When AuIn2 (space group Fm-3m) (+1.5% uniaxial strain along [110]) is calculated with PBEsol+D3, the mean atomic volume is 22.6 Å³/atom. As measured, unstrained AuIn2 (Fm-3m) has a volume of 22.91 Å³/atom (diffraction).
When PdCu2 (space group C2/m) is calculated with r2SCAN, the unit-cell parameter a is 8.022 Å, the cell length b is 3.790 Å, the c-axis lattice parameter is 5.193 Å, the density is 10.18 g/cm^3, the average nearest-neighbor distance is 2.559 Å and the β (conventional cell) is 105.2 degrees.
When orthorhombic Al4 Au1 Pd2 (space group Cmmm, no. 65) is calculated with r2SCAN, the ΔH_f is -0.65 eV/atom.
When tetragonal Ag1 La5 (space group P4/mmm, no. 123) (+2% biaxial strain parallel to (110)) is calculated with r²SCAN+rVV10, the density of states within about 0.2 eV of the Fermi energy is 1.376 states/eV per atom, the energy relative to the unstrained structure is 3.322 meV atom⁻¹ and the mean in-plane stress (negative in compression) is 0.708 GPa.
We ran PET-OMat-S+D3(BJ) (machine-learned potential) on ZnIn2GeO6 (space group R-3) and found that its lowest zone-center optical phonon frequency (negative if imaginary) is 105.5 cm-1, its mean phonon thermal conductivity κ_ph at a temperature of 300 K is 2.928 W/m-K, its lattice thermal conductivity κ_⊥ (normal to c) at 300 K is 3.022 W/m-K, its c-axis component of the lattice thermal conductivity tensor at 300 K is 2.740 W/m-K and its mean κ_lat of the monoisotopic crystal at T = 300 K is 2.934 W/m-K.
We ran HSE06 on rhombohedral ordered In1.5Ga0.5Se3 (space group R3, no. 146) and found that its mean atomic volume is 24.6 Å³/atom.
We ran r2SCAN on cubic Ir1 Ti1 Zn2 (space group F-43m, no. 216) and found that its density of states within about 0.2 eV of the Fermi energy is 0.720 states/eV per atom, its Fermi-surface average of v_F is 3.450 10⁵ m/s, its Drude ħω_p (rms average over x, y and z) is 4.265 eV and its ⟨ρλ⟩ (orientational average) is 10.34 10⁻¹⁶ Ω m².
We ran LDA on tetragonal Sn1 V2 (space group I4/mmm, no. 139) (+2% biaxial strain parallel to (100)) and found that its lowest zone-center optical phonon frequency (negative if imaginary) is 163.7 cm-1.